Calculated properties

Crystal	Space group	Method	Volume [Å³/atom]	observed
Mn4GaGeC2	P-6m2	DFT (r2SCAN)	11.3	-
La$_3$Ir$_2$Ga$_2$	#57	DFT (r2SCAN)	23.6	-
Fe$_2$PdP	#63	DFT (r2SCAN)	12.7	-
Mg$_2$ZrPt$_9$	#123	DFT (r2SCAN)	15.5	-
Cu$_2$Zn(PO$_4$)(OH)$_3$·2H$_2$O	#14	DFT (r2SCAN)	9.1	volume = 9.18 Å³/atom (296 K, diffraction)
Mg$_3$Rh$_2$Au	#65	DFT (r2SCAN)	15.4	-
La$_2$Mn$_2$Ge$_2$N	#12	DFT (r2SCAN)	19.6	-
SrMg2Ga4	Immm	DFT (r2SCAN)	22.4	-
Ba$_3$Ta$_2$Se$_9$	#14	r2SCAN+rVV10	28.5	volume = 28.37 Å³/atom (273 K, diffraction)
Fr$_2$YInBr$_6$	#225	r2SCAN+rVV10	40.4	-
Ag6Zn2In	C2/c	DFT (r2SCAN)	17.2	-
SnTe2	Ibam	r2SCAN+rVV10	39.3	-